ZrRuFeSn (F-43m, #216) | HSE06 | calculated VBM–CBM gap: 1.28 eV
KPbTa2O6 (Fm-3m, #225), +2% [110] uniaxial strain | HSE03 | calculated VBM–CBM gap: 0.00 eV
Ba2WCuO6 (I4/mmm, #139), under biaxial strain of -1% in the (001) plane | HSE06 | calculated VBM–CBM gap: 3.01 eV
Ti6CrOsRu4 (Immm, #71) | HSE06 | calculated VBM–CBM gap: 0.00 eV
NbW3Se5Te3 (P3m1, #156), +3% [0001] uniaxial strain | optB88-vdW | calculated VBM–CBM gap: 0.00 eV
CsAgZnSe2 (Cmme, #67) | GW (G0W0@r2SCAN) | calculated VBM–CBM gap: 3.18 eV
ZrO2 (R-3m, #166) | HSE06+D3(BJ) | calculated VBM–CBM gap: 5.46 eV [expt.: ZrO2 (phase not stated): band gap 5.8 eV (indirect)]
Hg3Zn3SSe5 (P3m1), +2.4% biaxial strain in the (0001) plane | HSE12s | calculated VBM–CBM gap: 0.73 eV
MoRh (Pmma, #51) | HSEsol | calculated VBM–CBM gap: 0.00 eV [expt.: MoRh (phase not stated): band gap 0 eV (a metal, no gap)]
BaBi2O6 (P-31m, #162) | HSE06 | calculated VBM–CBM gap: 2.82 eV [expt.: band gap 2.6 eV (powder, 295 K, diffuse reflectance)]
2H delafossite YCuO2, under biaxial strain of -1.2% in the (10-10) plane | DD-RSH-CAM | calculated VBM–CBM gap: 4.79 eV [expt.: unstrained YCuO2 (phase not stated): optical gap 3.5 eV]
Ba3ZnO4 (R-3c) | r2SCAN | calculated VBM–CBM gap: 2.50 eV
UPt4Cd (F-43m, #216) | HSE06 (remark: not the ground state) | calculated VBM–CBM gap: 0.00 eV
CuAlOSe (P4/nmm), at 1 GPa | rev-vdW-DF2 | calculated VBM–CBM gap: 0.00 eV
NbV2Se4Te2 (P3m1, #156), with the lattice vectors of NbMo2Se4Te2 | HSE06+D3(BJ) | calculated VBM–CBM gap: 0.00 eV
Ga3AlN2As2 (P3m1), on the lattice of In3AlN2As2 | TASK | calculated VBM–CBM gap: 0.00 eV
C7H10Se5 (P1, #1) | BEEF-vdW | calculated VBM–CBM gap: 1.53 eV
Sr2RuFeO6 (C2/m, #12), -0.5% [100] uniaxial strain | BEEF-vdW | calculated VBM–CBM gap: 0.00 eV
Hf3Sn (Pm-3n) | WC | calculated VBM–CBM gap: 0.00 eV
Ru2CoAgAl6 (Amm2), at 15 GPa | HSE06 | calculated VBM–CBM gap: 0.00 eV
HfMnSb (P4/nmm, #129), with the lattice vectors of TiMnSb | WC | calculated VBM–CBM gap: 0.00 eV
ordered Sn0.5Ge0.5Pb2 (Cm, #8) | r2SCAN | calculated VBM–CBM gap: 0.00 eV
ordered Ge0.5Si2.5N4 (I-4, #82) | HSE06 | calculated VBM–CBM gap: 5.17 eV
Ta2Se3 (P21/m), +1% uniaxial strain along [100] | OFR2 | calculated VBM–CBM gap: 0.00 eV
CsTaAs2O8 (C2/m, #12), under biaxial strain of +0.5% in the (010) plane | GLLB-SC | calculated VBM–CBM gap: 5.93 eV
ZrSn3Se8 (P-3m1, #164) | PBEsol+SOC | calculated VBM–CBM gap: 0.00 eV
ordered In0.125Ga0.625Al0.25As (C2, #5), at p = 3 GPa | DSH | calculated VBM–CBM gap: 1.89 eV
VCoNiSi3 (R3m), +2.25% uniaxial strain along [1-100] | MN15 | calculated VBM–CBM gap: 1.49 eV
Cu7Pb (Fm-3m, #225) | LDA | calculated VBM–CBM gap: 0.00 eV
ordered Sc4.5In1.5N (P-3m1, #164) | WC | calculated VBM–CBM gap: 0.00 eV
W3VS8 (P-6m2) | LDA | calculated VBM–CBM gap: 0.00 eV
CuSbSe (Pmn21) | HSE06 | calculated VBM–CBM gap: 0.00 eV